crystal	space group	case	method	remark	result	expt.
In2BrI	Amm2	-	DFT-PBEsol	-	volume 32.3 Å³ per atom	-
ordered GaP₀.₄As₀.₆ (100) surface	Imm2	5.9 Å film	DFT (LDA)	-	calculated smallest direct gap 0.591 eV	bulk GaP0.4As0.6 (alloy, F-43m): band gap = 1.91 eV (300 K)
ordered Hf₀.₅Ti₀.₅N (110) surface	P4/mmm	10.9 Å film	DFT-PBE	-	density of states within about 0.2 eV of the Fermi level 0.396 states/eV per atom	-
CrNaSe₂ (11-20) surface	R-3m	7.6 Å film	DFT (LDA)	-	net moment 0.75 μB per atom	-
tantalum pentoxide (Ta₂O₅)	Pmmn	(010) surface plane, 13.1 Å film	DFT-PBE	-	surface energy 0.61 J/m²	-
BiSb₃Se₂Te₄	Cm	-	PET-MAD-S 1.6+D3(BJ) (machine-learned potential)	without LO-TO splitting	top optical phonon 179 cm⁻¹	-
CuScSi	P31m	-	DFT (LDA)	-	density of states within about 0.4 eV of the Fermi level 0.248 states/eV per atom	-
CsO₆Os₂	I4₁/amd	nitrogen at the oxygen position, 1 in 24	DFT-PBEsol	-	substitution energy 2.18 eV	-